First-principles data

Al1 Cu1 Hg2 Se4 (I-4) | PBEsol (remark: without LO-TO splitting) | top optical phonon: 346 cm-1
Al2 As1 Ga2 N3 (Cmm2) | HISS (remark: without LO-TO splitting) | top optical phonon: 613 cm-1
rock-salt PbTe (Fm-3m), +2.4% uniaxial strain along [111] | PBEsol (remark: without LO-TO splitting) | top optical phonon: 45 cm-1; vs experiment: unstrained PbTe (Fm-3m): highest zone-centre phonon 31.69 cm⁻¹ (300 K, zone-centre TO phonon)
Pb3 S4 Se2 Sn3 (P3m1), +2% [0001] uniaxial strain | N12 (remark: doubtful: the differences between the cells may be largely numerical noise or rounding; without LO-TO splitting) | top optical phonon: 232 cm-1
N1 O1 P1 (I212121), -1.6% [100] uniaxial strain | r2SCAN+D4 (remark: without LO-TO splitting) | top optical phonon: 1273 cm-1
ordered K0.2Na0.8F (R-3m) | PBEsol (remark: without LO-TO splitting) | top optical phonon: 370 cm-1
Al2 Ga2 N1 Sb3 (R3m) | r2SCAN (remark: without LO-TO splitting) | top optical phonon: 709 cm-1
Co3Ga2Ge (Cmmm) | PET-OMat-S (machine-learned potential) (remark: without LO-TO splitting) | top optical phonon: 248 cm-1
ordered CdSi0.5Ge0.5P0.5As1.5 (P1), lattice fixed to that of Zn2SiGePAs3 | r2SCAN (remark: without LO-TO splitting) | top optical phonon: 509 cm-1
Ti2SiAsTe2 (P-4m2) | HSE06+D3(BJ) (remark: without LO-TO splitting) | top optical phonon: 379 cm-1
Al1 Nb3 Ru4 (I4/mmm) | SevenNet-0 (machine-learned potential) (remark: without LO-TO splitting) | top optical phonon: 267 cm-1
Ta2W2Cu (I4/mmm) | HSE06 (remark: without LO-TO splitting) | top optical phonon: 199 cm-1
tantalum diselenide (R-3m), shear strain of +3.38% between the [1-100] and [11-20] directions | rev-vdW-DF2 (remark: without LO-TO splitting) | top optical phonon: 260 cm-1
MoPt2-type VPt2 | PET-OMAD-S (machine-learned potential) (remark: without LO-TO splitting) | top optical phonon: 238 cm-1
BaRh2Sn (R-3m) | MACE-MPA-0 (machine-learned potential) (remark: without LO-TO splitting) | top optical phonon: 178 cm-1
Cu2 Ga1 Rh1 (P4/mmm), +3% [110] uniaxial strain | HSE06 (remark: without LO-TO splitting) | top optical phonon: 236 cm-1
ordered Hg0.6Zn0.4Se (R3m) | SevenNet-0 (machine-learned potential) (remark: without LO-TO splitting) | top optical phonon: 198 cm-1
Nb1 Si1 W1 (Fmmm) | PBEsol (remark: without LO-TO splitting) | top optical phonon: 465 cm-1
Br1 Cl4 I1 Rb2 Se1 (I4mm), (110) plane strained biaxially by -1.2% | r2SCAN (remark: without LO-TO splitting) | top optical phonon: 266 cm-1
Mg2HgZnSe4 (P-4m2) | PET-MAD-S 1.6 (machine-learned potential) (remark: without LO-TO splitting) | top optical phonon: 331 cm-1
Ga1 N4 Sc2 Y1 (R3m) | PBEsol (remark: without LO-TO splitting) | top optical phonon: 630 cm-1
ordered Sn0.8Ge0.2Te (I4) | r2SCAN (remark: doubtful: the cells may differ in a second way, such as a distortion that only some of them made, so their differences needn't come from the stated change; without LO-TO splitting) | top optical phonon: 144 cm-1
K1 S2 Y1 (R-3m), (11-20) plane strained biaxially by +1% | HSE06 (remark: without LO-TO splitting) | top optical phonon: 270 cm-1
Ag1 Sc1 Se3 Sr1 (Cmcm) | r2SCAN (remark: without LO-TO splitting) | top optical phonon: 234 cm-1